K2TaNbO6 (space group P4/mmm), +1.8% shear strain between [001] and [100] by LDA → strain energy Es 1.194 meV per atom, tangential stress 1.774 GPa
Co2Cu2AlGaAs2 (space group Pm) by r2SCAN → density of electronic states g(E) within roughly 0.2 eV on either side of the Fermi level 0.384 states/eV per atom
TiTa2NbC4 (space group Cm), +1.5% biaxial strain in the (010) plane by SevenNet-l3i5 (machine-learned potential) → atomic volume 11.3 Å³ per atom
tetragonal ordered Si0.5Ge0.25Sn0.25 (space group No. 115), biaxially strained by +1% in the (001) plane by PET-MAD-S 1.6 (machine-learned potential) → lowest zone-centre optic mode frequency (negative when imaginary) 88.44 cm⁻¹
tetragonal ordered CdSe0.5Te0.5 (space group No. 115) by PBE+D4 → atomic volume 31.5 Å³ per atom
hexagonal ordered Mo0.5W0.5N (space group No. 187), (0001) in-plane biaxial strain of +2%, no out-of-plane cell relaxation by PBEsol → mean nearest-neighbour distance 2.176 Å, shortest bond length from W to its first coordination sphere 2.159 Å, maximum distance from W to its first-shell neighbors 2.208 Å
HfTaSi (space group Amm2), -1.5% uniaxial strain along [010] by PBE → atomic volume 17.5 Å³ per atom
rhombohedral Hg7S4Se3 (space group No. 160) by Stillinger-Weber (force field) → lowest zone-centre optic mode frequency (negative when imaginary) 20.86 cm⁻¹
orthorhombic Sr2VAlO5 (space group No. 46) by PBE+U → largest local spin magnetic moment μ_spin 1.850 Bohr magnetons
orthorhombic SnTe (space group No. 62) by rVV10 → density ρ 6.002 g cm⁻³, mean nearest-neighbour distance 3.011 Å, lattice parameter a 12.58 Å, length of lattice vector b 4.561 Å, lattice constant c 4.751 Å, average nearest-neighbor distance at the 3-coordinate Te site 3.048 Å [experiment: SnTe (Fm-3m): density = 6.5 g/cm³]
cubic Cr3GaO (space group No. 221), external pressure of 10 GPa by PBEsol (remark: without LO-TO splitting) → ω_max(Γ) 565 cm⁻¹
B19 TiPd (space group Pmma) by PBE → atomic volume 15.7 Å³ per atom [experiment: TiPd (Pm-3m): volume = 16.08 Å³/atom (diffraction)]
cubic YRh3C (space group No. 221), +3% strain along the [111] axis, no transverse cell relaxation by LDA → strain energy Es 12.98 meV per atom, uniaxial tensile stress (negative in compression) 9.700 GPa
orthorhombic GaAlPAs (space group No. 25), biaxially strained by -0.5% in the (001) plane by LDA → strain energy Es 0.418 meV per atom, avg. in-plane stress (+ = tension) -0.639 GPa
rhombohedral Ni3O2 (space group No. 166) by PBE → density of electronic states g(E) within roughly 0.2 eV on either side of the Fermi level 0.968 states/eV per atom, direction-averaged Drude plasma frequency 2.784 eV, ħω_p,ab 2.923 eV, c-axis Drude plasma frequency 2.482 eV, orientationally averaged ρλ figure of merit 14.96 10⁻¹⁶ Ω m², basal-plane ρλ 13.21 10⁻¹⁶ Ω m²
rhombohedral B3Al2P5 (space group No. 160) by PBE → density ρ 2.639 g cm⁻³, mean nearest-neighbour distance 2.053 Å, lattice parameter a 3.462 Å, lattice constant c 43.89 Å, average nearest-neighbor distance at the 4-coordinate B site 2.062 Å
FeCoNi (space group I4mm), at 16 GPa by PBEsol → D(EF) 1.172 states/eV per atom, Fermi velocity averaged over the Fermi surface 2.680 10⁵ m/s, spin polarization near the Fermi level -65.39 %, largest local spin magnetic moment μ_spin 2.434 Bohr magnetons
rutile WO2 by PBE (remark: doubtful: it includes the strain energy of another functional's geometry) → heat of formation -1.87 eV/atom [experiment: WO2 (P21/c): formation enthalpy = -589.6 kJ/mol, or -2.037 eV/atom (298 K, Kubaschewski thermochemical tables)]
orthorhombic Co5AgF12 (space group No. 65) by PBE+U → magnetization M 0.20 μ_B/atom
orthorhombic IrAg3 (space group No. 58) by PET-OMat-S (machine-learned potential) → heat of formation 0.28 eV/atom
rock salt YSb (space group No. 225) by PBEsol → incompressibility 65 GPa [experiment: bulk modulus = 66 GPa (NaCl type)]
Hg2STe (space group P-4m2) by PET-OMat-S (machine-learned potential) → elastic constant C44 17.01 GPa, νH 0.355, isotropic aggregate VP 2.832 km s⁻¹, polycrystalline shear wave velocity 1.341 km s⁻¹, Debye temperature derived from elastic moduli 141.9 K
trigonal ordered GaTe0.25Se0.75 (space group No. 156) by r2SCAN+D3(BJ) → CBM effective mass 0.15 m0
Si by WC → modulus of rigidity (Hill average) 61.52 GPa, isotropic Young's modulus in the Voigt–Reuss–Hill (VRH) scheme 151.5 GPa, elastic constant C11 156.7 GPa, elastic constant C12 62.64 GPa, elastic constant C44 73.62 GPa [experiment: shear modulus = 65.97 GPa (298 K), Young's modulus = 169 GPa (single crystal, bulk crystal), C11 = 165.7 GPa (single crystal, 298 K, adiabatic), C12 = 64 GPa (cubic, single crystal, 298 K), C44 = 79.6 GPa (cubic, single crystal, 298 K)]